First-principles data

Hf2ZrN in Immm was studied in r2SCAN, where its atomic volume equals 18 A^3/atom.

Hf4C3N in P4/mmm was studied in HSE06, where its calculated band gap equals 0.0 eV.

Within DD-RSH-CAM, YScInN3 in P3m1 is found to have a calculated lowest direct bandgap of 3.240 eV.

Zr2Nb2CoIrSi4 in C222 was studied in HSE12s, where its mean density of states in a window of roughly ±0.2 eV centred on EF equals 0.407 states/eV per atom, its spin polarization around the Fermi energy equals 2.32 % and its highest spin moment of any atom equals 2.035 μB.

Zr2PtRuSi2 in Pmn2_1 was studied in PBEsol, where its formation energy from the elements equals -1.1 eV per atom.

Within r2SCAN, BaB2HfO6 in R-3 (+1% uniaxial strain along [11-20]) is found to have a total energy per atom referenced to zero strain of 0.762 meV per atom and an axial stress under uniaxial loading (tensile positive) of 1.899 GPa.

Within MS1, TiCu3 in Pm-3m (on the lattice of TiPd3) is found to have a mean density of states in a window of roughly ±0.2 eV centred on EF of 1.101 states/eV per atom, a Fermi-surface average of vF of 3.072 10⁵ m/s, a spin polarization around the Fermi energy of 44.90 % and a highest spin moment of any atom of 1.101 μB.

Within r2SCAN+SOC, ordered YSc0.5Ga0.5N2 in Pmmm is found to have an atomic volume of 13 A^3/atom.

Ga3AlPN3 in Pm (+1.6% uniaxial strain along [100], other dimensions held) was studied in HSE06, where its calculated band gap equals 0.6 eV.

Ti2WAl9 in Fmmm was studied in LDA, where its mean density of states in a window of roughly ±0.4 eV centred on EF equals 0.303 states/eV per atom.

Within PBEsol, HfAuCuZn in F-43m is found to have a formation energy from the elements of -0.3 eV per atom.

Within LDA, Al6PAs4Sb in P3m1 is found to have a hole effective mass (harmonic mean over directions) of 0.284 mₑ.

Zn4Hg3S6Se in R3m (at 1 GPa) was studied in PET-OMat-S (machine-learned potential), where its atomic volume equals 23 A^3/atom.

Within PBEsol, ordered MnAl0.25In0.75 in I4/mmm is found to have a MnAl–MnIn mixing energy (P4/mmm endmembers as reference) of 45.37 meV per atom, a polycrystalline Poisson's ratio ν (Hill average) of 0.263, a longitudinal sound velocity vl (polycrystalline) of 4.992 km s⁻¹, a shear sound speed (polycrystalline) of 2.832 km s⁻¹ and a Debye temperature from elastic wave velocities of 376.5 K.

KBiO2 in C2/c was studied in MACE-MPA-0 (machine-learned potential), where its atomic volume equals 20 A^3/atom. As measured, it has a volume of 18.92 Å³/atom (diffraction).

Sb2SO6 in C2/c (-2.25% biaxial strain in the (010) plane) was studied in r2SCAN (remark: without LO-TO splitting), where its highest optical phonon frequency at Γ equals 1171 cm-1.

TiTaMnPt in F-43m was studied in HSE06, where its formation energy from the elements equals 0.0 eV per atom.

RuCuBi2O6 in R3 (at 6 GPa) was studied in PBEsol+SOC (remark: not the ground state), where its mean density of states in a window of roughly ±0.2 eV centred on EF equals 0.558 states/eV per atom, its highest spin moment of any atom equals 1.041 μB and its magnitude of the largest atomic orbital magnetic moment equals 0.032 μB.

Within optB86b-vdW, Hf2TaVS4Se4 in C2/m is found to have a mean density of states in a window of roughly ±0.4 eV centred on EF of 0.400 states/eV per atom, a spin polarization around the Fermi energy of 57.94 % and a highest spin moment of any atom of 1.602 μB.

Within HSE06, Sc2Au2CuZnAl2 in P-4m2 is found to have a calculated band gap of 0.0 eV.

TaW3 in Immm was studied in PBEsol, where its resistivity ρ at 300 K equals 4 μΩ-cm.

ScPdCu in Cmcm was studied in HSE06, where its mean density of states in a window of roughly ±0.2 eV centred on EF equals 0.534 states/eV per atom.

NbTi2C2N in Amm2 was studied in optPBE-vdW, where its mean density of states in a window of roughly ±0.2 eV centred on EF equals 0.926 states/eV per atom.

Within r2SCAN, MgY2Ag in Fm-3m is found to have a resistivity ρ at 300 K of 45 μΩ-cm.